DFT results

[DFT-r2SCAN] monoclinic KIrF5 (C2/c): current spin polarization along the optimal direction = 0.0 %, largest altermagnetic band splitting = 0.00 eV, average altermagnetic (AM) splitting of opposite-spin bands = 0.000 eV, energy by which the lowest altermagnetic ordering is favored over its best non-AM competitor = -0.6 meV per magnetic atom
[DFT-PBE] FeS4 (P21/c): cell volume per atom = 22 Å³ per atom
[DFT-HSE06] orthorhombic TlMgCl3 (Pnma): calculated direct band gap = 4.21 eV
[DFT-r2SCAN] hexagonal SrTa2O6 (P63/mcm): ε_inf = 3.74, frequency of the lowest Γ-point optical mode = -14 cm⁻¹, highest zone-centre vibrational frequency including the LO shift = 768 cm⁻¹
[DFT-r2SCAN] orthorhombic Cu(AsF6)F (Imma): E_form = -2.1 eV atom⁻¹
[DFT-r2SCAN] tetragonal ZrNb2N (P4/nmm): E_form = -0.9 eV atom⁻¹
[r2SCAN+U] GaCrSbO6 (P42nm) (remark: the magnetic order is undecided): largest atomic magnetic moment = 1.75 μ_B, μ0M = 0.00 T, lowest energy among non-FM spin configurations, referenced to FM = 0.0 meV per magnetic atom
[r2SCAN+U] hexagonal MnMoO4 (P63mc): E_form = -2.0 eV atom⁻¹; vs lab value: MnMoO4 (C2/m): formation enthalpy -284.8 kcal/mol (298 K, solution calorimetry)
[r2SCAN+D4] triclinic NH4SF3 (P-1): cell volume per atom = 9 Å³ per atom
[r2SCAN+U] Li2Ni3O3F2 (I4/mmm): crystal density = 5.18 g/cm³, decomposition energy ΔEd (compound minus competing phases) = 42 meV/atom
[DFT-PBE] tetragonal Hg2SiTe4 (I41/a): calculated direct band gap = 1.97 eV
[r2SCAN+D4] hexagonal BiBr3 (P63/mmc): E_form = -0.7 eV atom⁻¹; vs lab value: BiBr3 (P21/c): formation enthalpy -0.70467 eV/atom (298 K)
[r2SCAN+rVV10] RaZrF6 (R-3): cell volume per atom = 15 Å³ per atom
[DFT-r2SCAN] rhombohedral TlMgGaO4 (R3m): crystal density = 7.05 g/cm³, decomposition energy ΔEd (compound minus competing phases) = 40 meV/atom, E_coh = 4.43 eV atom⁻¹
[r2SCAN+rVV10] hexagonal YBiCl6 (P-6): cell volume per atom = 24 Å³ per atom
[DFT-PBE] Eu2SiO4 (C2/m): largest atomic magnetic moment = 6.66 μ_B, μ0M = 1.64 T, lowest energy among non-FM spin configurations, referenced to FM = 4 meV per magnetic atom; vs lab value: Eu2SiO4 (P21/c): ordered moment 6.45 μB (for Eu, saturation magnetization per Eu ion); Eu2SiO4 (orthorhombic, Pnma): saturation moment per atom 1.71 μB (powder, 0 K)
[DFT-r2SCAN] orthorhombic RbIF8 (Amm2): cell volume per atom = 15 Å³ per atom
[DFT-r2SCAN] Mo3Be8Al (R3m): net spin moment = 0.0 μB/atom
[r2SCAN+rVV10] trigonal Cu3SnI6 (P312): crystal density = 5.66 g/cm³, decomposition energy ΔEd (compound minus competing phases) = 38 meV/atom, E_coh = 2.73 eV atom⁻¹
[DFT-r2SCAN] BaCaFe2O5 (P4/mmm): E_form = -2.4 eV atom⁻¹
[DFT-HSE06] orthorhombic BaThBr6 (Pmma): calculated bandgap = 4.0 eV
[HSE06+D3] tetragonal SnF2 (P41): cell volume per atom = 22 Å³ per atom; vs lab value: SnF2 (P212121): volume 18.11 Å³/atom (diffraction)
[DFT-r2SCAN] tetragonal TcF4 (I-42m): largest altermagnetic band splitting = 0.06 eV, average altermagnetic (AM) splitting of opposite-spin bands = 0.016 eV, energy by which the lowest altermagnetic ordering is favored over its best non-AM competitor = 0.0 meV per magnetic atom
[r2SCAN+D3] rhombohedral CaZrS3 (R3c): cell volume per atom = 23 Å³ per atom